- monoclinic CO4Sn (Cc): DFT-PBE (remark: without LO-TO splitting) ω_max(Γ) 1160 cm⁻¹
- SnZnSe2 (R-3m): PET-OMat-S (machine-learned potential) C44 19.22 GPa, ν_VRH 0.368, polycrystalline longitudinal elastic wave velocity vl 3.569 km s⁻¹, polycrystalline transverse sound velocity 1.629 km s⁻¹, elastic-constant Debye temperature TD 191.0 K
- orthorhombic BaNiOSe (Cmcm), uniaxially strained by +1% along [100], zero transverse strain: DFT-PBE N(E) within ~0.2 eV of EF 0.687 states/eV per atom, strain energy 0.513 meV per atom, uniaxial stress (+ tensile, − compressive) 1.042 GPa
- Ga4AlSb5 (I-4): PET-OMat-S (machine-learned potential) formation energy -0.14 eV per atom
- monoclinic AsIn3NP (Cm): TPSS mean atomic volume 23.3 Å³/atom
- cubic SrHfO3 (Pm-3m): DFT-r2SCAN (remark: doubtful: it includes the strain energy of another functional's geometry) structural energy difference relative to the I4/mcm form 26.57 meV per atom
- Cs2SeBrF6 (Fm-3m): PET-MAD-S 1.6 (machine-learned potential) bulk modulus 17 GPa
- rock-salt BaS (Fm-3m): GW (G₀W₀@LDA) calculated Eg (direct) 3.796 eV; vs measured: smallest direct gap = 3.94 eV (NaCl structure, 2 K, at X)
- orthorhombic Ge2I3S2Sb (Cmcm): DFT (LDA) (remark: doubtful: it includes the strain energy of another functional's geometry) formation energy -0.48 eV per atom
- trigonal InN2Tl (P3m1), (10-10) biaxial strain, ε∥ = +2%, ε⊥ = 0: PBEsol+D3(BJ) calculated band-gap energy 0.00 eV
- wurtzite MgO (P6_3mc), (10-10) in-plane biaxial strain of -2%: PET-OMAD-S (machine-learned potential) (remark: without LO-TO splitting) ω_max(Γ) 544 cm⁻¹; vs measured: unstrained MgO (rocksalt, Fm-3m): highest zone-centre phonon = 396 cm⁻¹ (single crystal, 300 K, infrared spectroscopic ellipsometry)
- HfZrVRe3 (P63mc), +1.5% biaxial strain in the (0001) plane: DFT-PBEsol calculated band-gap energy 0.00 eV